DFT results

* Co4Al3Ni (Immm): r2SCAN cell volume per atom 11.6 A^3/atom
* YRuIr (Imma), biaxial ε∥ = -3.6%, (001) plane: PET-MAD-S 1.6 (machine-learned potential) cell volume per atom 17.3 A^3/atom
* SiC (P-4m2): PET-OMAD-S (machine-learned potential) cell volume per atom 10.6 A^3/atom; vs experiment: SiC (R3m): volume 10.33 Å³/atom (diffraction)
* Co2Al3 (P-3m1), +2% biaxial strain in the (11-20) plane: PBEsol cell volume per atom 13.6 A^3/atom
* Cd3SeTe2 (P-3m1): r2SCAN cell volume per atom 26.5 A^3/atom
* NbV5 (Cmmm), -1% biaxial strain in the (001) plane: r2SCAN cell volume per atom 14.0 A^3/atom
* Hf2TiS4Se2 (P3m1): HSE06+D3 cell volume per atom 22.6 A^3/atom
* BiSe2 (C2/m), [010] axis strained uniaxially by -2.4%: r2SCAN+D3(BJ) cell volume per atom 27.5 A^3/atom
* Sc2AlSe (R3m): PBEsol cell volume per atom 20.7 A^3/atom
* Pt3S2Se2Te2 (P3m1), [11-20] axis strained uniaxially by -1.5%: r2SCAN+rVV10 cell volume per atom 21.8 A^3/atom
* Mg2SnGeO6 (C2/m): HSE06 cell volume per atom 10.0 A^3/atom
* RbLaS2 (R-3m): PBEsol cell volume per atom 29.7 A^3/atom; vs experiment: volume 30.54 Å³/atom (293 K, diffraction)
* HgZn2Te3 (Cm), ordered Imm2 structure: PBEsol cell volume per atom 29.8 A^3/atom
* PdAu (Imma): PBEsol cell volume per atom 15.7 A^3/atom
* Au7Cu2In2 (Immm), +1.5% biaxial strain in the (001) plane: PET-OMAD-S (machine-learned potential) cell volume per atom 17.5 A^3/atom
* ScIn2Al2As5 (R3m): r2SCAN cell volume per atom 26.1 A^3/atom
* Ruddlesden-Popper Ba2ZrO4, [001] axis strained uniaxially by +1%: OFR2 cell volume per atom 16.7 A^3/atom; vs experiment: unstrained Ba2ZrO4 (I4/mmm): volume 17.16 Å³/atom (diffraction)
* Sn3Pb4SeTe6 (C2/m): PBEsol cell volume per atom 31.8 A^3/atom
* AgCu3Zn4 (P4/mmm), +1.5% uniaxial strain along [001]: PBEsol cell volume per atom 13.1 A^3/atom
* CsTl2NbS4 (I-42m): HSE06 cell volume per atom 32.4 A^3/atom
* SrPdCu4 (P-6m2), biaxial ε∥ = -1.5%, (0001) plane: PET-MAD-S 1.6 (machine-learned potential) cell volume per atom 15.9 A^3/atom
* Fe6Cu3PdNi2 (P4/mmm): r2SCAN cell volume per atom 11.9 A^3/atom
* Hf3C2Sb (P6_3/mmc), biaxial ε∥ = +0.75%, (0001) plane: BEEF-vdW cell volume per atom 15.9 A^3/atom
* TiReTe4 (P-3m1): rev-vdW-DF2 cell volume per atom 26.4 A^3/atom
* YbNiIn2 (Cmcm): r2SCAN cell volume per atom 20.7 A^3/atom; vs experiment: volume 21.08 Å³/atom (diffraction)
* C6H4BrNO3 (P2_1/c), 1 GPa: HSE06+D3 cell volume per atom 11.3 A^3/atom; vs experiment: C6H4BrNO3 (P21/c) at ambient pressure: volume 12.58 Å³/atom (293 K, diffraction)
* Nb2PtCo3 (R-3m): PBEsol cell volume per atom 13.2 A^3/atom
* CuAl3P2S2 (P-4m2): HSE06 cell volume per atom 19.6 A^3/atom
* Pb5SnZnSe7 (R3m), at 6 GPa: r2SCAN cell volume per atom 25.1 A^3/atom
* U2RhCd8 (P4/mmm): PBEsol cell volume per atom 21.9 A^3/atom
* Co5Pd (P-3m1): PET-OMat-S (machine-learned potential) cell volume per atom 11.8 A^3/atom
* CH4 (I-43m), 1.5 GPa: PET-MAD-S 1.6+D3(BJ) (machine-learned potential) cell volume per atom 7.7 A^3/atom